Simulation summary

Calculations on ScSr2O3Cl (P4/nmm) with DFT-r2SCAN yield a lattice constant a of 4.080 Å, a lattice constant c of 14.12 Å, a density of 4.290 g/cm³, a mean distance to the nearest neighbour of 2.289 Å, a shortest distance from Cl to its first shell of neighbours of 2.980 Å and a longest distance from Cl to its first shell of neighbours of 3.583 Å. In experiments on it, a = 4.081, c = 14.111 Å (single crystal, X-ray diffraction).
Calculations on IrCoV2La (Cmcm) with MACE-MPA-0 (machine-learned potential) (remark: doubtful: it relaxed to a cell whose proportions differ from the given one's by over 8%) yield a lowest optical phonon at the zone centre (negative if imaginary) of 59.59 cm⁻¹.